Simulation summary

Crystal	Symmetry	System	Theory	Remark	Result	experiment
AgAlTi	I4mm, #107	-	EAM (force field)	doubtful: it relaxed to a cell whose proportions differ from the given one's by over 8%	modulus of rigidity (Hill average) 22.98 GPa; Young's modulus (Voigt–Reuss–Hill average) 63.21 GPa; C11 145.9 GPa; C12 55.35 GPa; C13 72.39 GPa; C33 88.53 GPa	-
hexagonal close-packed lutecium	-	-	PET-OMAD-S (machine-learned potential)	-	modulus of rigidity (Hill average) 27.16 GPa; Young's modulus (Voigt–Reuss–Hill average) 68.44 GPa; C11 88.35 GPa; C12 31.77 GPa; C13 22.32 GPa; C33 98.35 GPa	shear modulus = 27.1 GPa, Young's modulus = 68.6 GPa (hcp, 300 K), C11 = 86.2 GPa (single crystal), C12 = 32 GPa (single crystal, ultrasonic), C13 = 28 GPa (single crystal), C33 = 80.9 GPa (295 K, measured values compiled by Hearmon)
LiF	Fm-3m	-	DFT (LDA)	-	modulus of rigidity (Hill average) 62.33 GPa; Young's modulus (Voigt–Reuss–Hill average) 151.0 GPa; C11 159.7 GPa; C12 50.77 GPa; C44 68.19 GPa	shear modulus = 48 GPa (cubic, polycrystal, 293 K), Young's modulus = 116 GPa (cubic, 293 K, polycrystal average from single-crystal data), C11 = 113.97 GPa (NaCl type, single crystal, 298 K, adiabatic), C12 = 42 GPa (cubic, single crystal, 298 K), C44 = 62.8 GPa (single crystal, 300 K)
rock-salt strontium monotelluride	-	-	PET-OMAD-S (machine-learned potential)	-	modulus of rigidity (Hill average) 20.38 GPa; Young's modulus (Voigt–Reuss–Hill average) 50.55 GPa; C11 80.72 GPa; C12 8.35 GPa; C44 13.60 GPa; Hill-averaged Poisson ratio 0.241	-
zircon-type lutetium vanadate	-	3 GPa	DFT (PBEsol)	-	modulus of rigidity (Hill average) 56.79 GPa; Young's modulus (Voigt–Reuss–Hill average) 152.6 GPa; C11 295.1 GPa; C12 67.55 GPa; C13 102.4 GPa	-
tetragonal barium molybdate(VI)	-	-	PET-OMAD-S (machine-learned potential)	-	modulus of rigidity (Hill average) 23.93 GPa; Young's modulus (Voigt–Reuss–Hill average) 63.34 GPa; C11 91.92 GPa; C12 53.74 GPa; C13 42.78 GPa; C33 79.53 GPa	-
GaN₂Y	P4̄m2, #115	-	PET-OMAD-S (machine-learned potential)	-	modulus of rigidity (Hill average) 30.08 GPa; Young's modulus (Voigt–Reuss–Hill average) 84.05 GPa; C11 240.6 GPa; C12 70.75 GPa; C13 106.5 GPa; C33 177.7 GPa	-
hcp yttrium	P6₃/mmc, #194	-	DFT (PBEsol)	-	modulus of rigidity (Hill average) 27.15 GPa; Young's modulus (Voigt–Reuss–Hill average) 67.14 GPa; C11 76.98 GPa; C12 24.39 GPa; C13 23.67 GPa; C33 85.04 GPa	shear modulus = 25.6 GPa (298 K), Young's modulus = 64.8 GPa (hcp), C11 = 77.9 GPa (295 K, measured values compiled by Hearmon), C12 = 28.5 GPa (hcp, single crystal, 350 K), C13 = 21 GPa (hcp, single crystal, 350 K), C33 = 76.9 GPa (295 K, measured values compiled by Hearmon)
BaGaSiH	P3m1	-	PET-OMAD-S (machine-learned potential)	-	modulus of rigidity (Hill average) 35.97 GPa; Young's modulus (Voigt–Reuss–Hill average) 86.80 GPa; C11 117.9 GPa; C12 29.93 GPa; C13 27.34 GPa; C33 60.86 GPa	-
KO3Br	R3m	-	PET-OMAD-S (machine-learned potential)	-	modulus of rigidity (Hill average) 14.42 GPa; Young's modulus (Voigt–Reuss–Hill average) 34.12 GPa; C11 46.75 GPa; C12 13.65 GPa; C13 9.51 GPa; C33 19.22 GPa	-
cubic BAs	F-43m	+1.5% biaxial strain in the (001) plane	DFT (PBEsol)	-	modulus of rigidity (Hill average) 124.6 GPa; Young's modulus (Voigt–Reuss–Hill average) 282.3 GPa; energy difference ΔE with respect to the unstrained lattice 5.700 meV atom⁻¹; mean in-plane stress (negative in compression) 4.430 GPa; Hill-averaged Poisson ratio 0.133	unstrained BAs (cubic, F-43m): Young's modulus = 388 GPa (single crystal), Poisson's ratio = 0.22; unstrained BAs (zincblende, F-43m): shear modulus = 128 GPa (single crystal, averaged)
B2 caesium chloride	-	-	DFT (PBEsol)	-	modulus of rigidity (Hill average) 10.86 GPa; Young's modulus (Voigt–Reuss–Hill average) 27.27 GPa; C11 37.63 GPa; C12 9.02 GPa; C44 9.02 GPa	shear modulus = 10 GPa (cubic, 293 K, polycrystal average from single-crystal data), Young's modulus = 25 GPa (cubic, polycrystal, 293 K), C11 = 36.64 GPa (single crystal, 298 K), C12 = 9 GPa, C44 = 8.17 GPa (CsCl type, single crystal, 286 K, adiabatic)
TaTiAl6	Cmmm	-	PET-OMAD-S (machine-learned potential)	-	modulus of rigidity (Hill average) 88.01 GPa; Young's modulus (Voigt–Reuss–Hill average) 209.6 GPa; max. Γ phonon freq. (computed cell) 369.7 1/cm; energy relative to the composition-weighted average of TiAl₃ and TaAl₃ in their I4/mmm forms -5.199 meV atom⁻¹; Hill-averaged Poisson ratio 0.191; longitudinal sound velocity vl (polycrystalline) 6.654 km s⁻¹	-
fcc technetium	-	-	PET-OMAD-S (machine-learned potential)	-	modulus of rigidity (Hill average) 98.40 GPa; Young's modulus (Voigt–Reuss–Hill average) 262.8 GPa; C11 349.1 GPa; C12 225.0 GPa; C44 134.1 GPa; Hill-averaged Poisson ratio 0.336	Tc (hcp, P63/mmc): shear modulus = 122 GPa (polycrystal, 298 K), Young's modulus = 322 GPa (polycrystal, 298 K), Poisson's ratio = 0.31
defect chalcopyrite cadmium selenogallate	I4̄, #82	-	PET-OMAD-S (machine-learned potential)	-	modulus of rigidity (Hill average) 19.88 GPa; Young's modulus (Voigt–Reuss–Hill average) 50.27 GPa; C11 52.19 GPa; C12 22.49 GPa; C13 29.56 GPa; C33 53.08 GPa	-
antifluorite disodium selenide	Fm3̄m, #225	-	DFT (PBEsol)	-	modulus of rigidity (Hill average) 15.24 GPa; Young's modulus (Voigt–Reuss–Hill average) 38.06 GPa; C11 45.88 GPa; C12 14.96 GPa; C44 15.09 GPa	-